How well do first-principles methods describe CeRu4P12 (Im-3)?

Band gap
- calculated, r2SCAN0: 0.81 eV
- calculated, PBE0: 0.83 eV
- calculated, mBJ, on the r2SCAN structure: 0.29 eV
- calculated, DFT-LDA: 0.13 eV
- calculated, GGA-PBEsol: 0.15 eV
- calculated, HSEsol: 0.39 eV
- calculated, HLE17, on the r2SCAN structure: 0.00 eV
- calculated, GGA-PBE: 0.17 eV
- calculated, r²SCAN: 0.41 eV
- calculated, HSE: 0.33 eV
- calculated, PBE0, on the r2SCAN structure: 0.78 eV
- calculated, LAK: 0.45 eV
- calculated, revPBE: 0.17 eV
- calculated, rVV10: 0.17 eV
- expt.: 0.08 eV (filled skutterudite, NMR)
- expt.: 0.2 eV (optical gap, filled skutterudite, optical)
- expt.: 0.09 eV (filled skutterudite, resistivity)

Lattice constant a
- calculated, DFT-LDA: 7.969 Å
- calculated, r2SCAN-L: 8.093 Å
- calculated, HSE06+D3: 7.927 Å
- calculated, PBE0: 8.018 Å
- calculated, GGA-PBEsol: 8.007 Å
- calculated, vdW-DF-cx: 8.037 Å
- calculated, revPBE+D3: 7.949 Å
- calculated, optB88-vdW: 8.122 Å
- calculated, vdW-DF2: 8.334 Å
- calculated, RPBE: 8.126 Å
- calculated, HSE: 8.02 Å
- calculated, GGA-PBE: 8.086 Å
- calculated, r2SCAN+rVV10: 8.048 Å
- calculated, revTPSS: 8.021 Å
- expt.: 8.038 Å (X-ray diffraction)